Computed values

We ran SevenNet-0 (machine-learned potential) on SiSn (space group Cm) (uniaxially strained by -0.75% along [010]) and found that its energy relative to the unstrained cell is 0.175 meV/atom and its uniaxial stress, positive in tension is -0.272 GPa.
When GeSc2SeTe3 (space group Imm2) is calculated with PET-OMat-S (machine-learned potential), the volume is 28.5 Å³/atom.
We ran HSE06 on BiAlO$_{3}$ (space group R3m) and found that its calculated band gap is 3.91 eV.
We ran MACE-MPA-0 (machine-learned potential) on Mn$_{5}$Co$_{4}$Ni (space group P4/mmm) and found that its volume is 12.0 Å³/atom.
When SnSi$_{5}$C$_{6}$ (space group Cm) (uniaxially strained by -0.75% along [001]) is calculated with GFN1-xTB (tight binding), the hole mass (harmonic mean over directions) is 1.335 m_e, the energy relative to the unstrained cell is 0.836 meV/atom and the uniaxial stress, positive in tension is -3.043 GPa.
When zinc-blende GaAs is calculated with PBE, the shear modulus (Hill average) is 40.60 GPa, the Young's modulus (Hill average) is 99.67 GPa, the elastic constant C11 is 99.43 GPa, the elastic constant C12 is 41.76 GPa and the elastic constant C44 is 51.05 GPa. Experimentally, it has a shear modulus of 46.6 GPa, a Young's modulus of 120.4 GPa (zincblende, isotropic polycrystal average), a C11 of 119.2 GPa (ZnS type, single crystal, adiabatic), a C12 of 56.6 GPa (298 K) and a C44 of 59.4 GPa (zincblende, single crystal, pure).
We ran PBE on Cs2NaBiI6 (space group Fm-3m) (+1.5% biaxial strain in the (111) plane, other dimensions held) (remark: doubtful) and found that its mean electron effective mass is 0.34 m_e.
When zinc-blende CdSe (space group F-43m) (-1% uniaxial strain along [110]) is calculated with LDA, the volume is 27.1 Å³/atom. When unstrained CdSe (P63mc) is measured, the volume is 28.05 Å³/atom (diffraction).
When Ta3VS10 (space group Amm2) is calculated with PBE+U (remark: doubtful), the mean electron effective mass is 2.53 m_e.
When fcc Cu is calculated with PBE, the volume is 12.0 Å³/atom. Experiment gives Cu (Fm-3m) a volume of 11.49 Å³/atom (180 K, diffraction).
We ran PW91+SOC on fcc Sb and found that its density of states within about 0.2 eV of the Fermi level is 0.678 states/eV per atom and its mean Fermi velocity is 13.87 10⁵ m/s.
We ran PBE0@PBE on WMo$_{3}$SeTe$_{7}$ (space group P3m1) and found that its calculated smallest direct gap is 1.933 eV.